{"formula": "B2 NiMn", "sg": "Pm-3m", "case": "+1.6% uniaxial strain along [110], other dimensions held", "xc": "rSCAN", "computed band gap [eV]": 0.00, "experiment": "unstrained NiMn (L1_0, P4/mmm): band gap 0 eV (a metal, no gap)"}
{"formula": "monoclinic ordered Sr0.5Ca0.5O2", "sg": "C2, #5", "case": "(001) in-plane biaxial strain of -3%", "xc": "r²SCAN", "remark": "without LO-TO splitting", "highest zone-center phonon frequency [cm-1]": 914}
{"formula": "PbMg4S3Se2", "sg": "C2/m", "xc": "LDA", "remark": "doubtful", "mean electron effective mass [m_e]": 0.28}
{"formula": "Ca2ZnO2I2", "sg": "C2/m", "xc": "r²SCAN", "remark": "doubtful: two programs disagree under PBEsol", "lattice constant c [Å]": 8.398}
{"formula": "monoclinic Pt2SiGe2", "sg": "Cm, #8", "xc": "r²SCAN", "formation energy [eV/atom]": -0.25}
{"formula": "monoclinic ZrVSe2Te2", "sg": "P2/m, #10", "xc": "r2SCAN+rVV10", "net magnetic moment [μB/atom]": 0.22}
{"formula": "cubic ZnTe", "sg": "F-43m, #216", "xc": "r2SCAN+D3(BJ)-ATM", "computed band gap [eV]": 1.86, "experiment": "band gap 2.39 eV (2 K)"}
{"formula": "BaCaCdS3", "sg": "Cmcm", "xc": "SevenNet-l3i5 (machine-learned potential)", "volume [Å³/atom]": 26.7}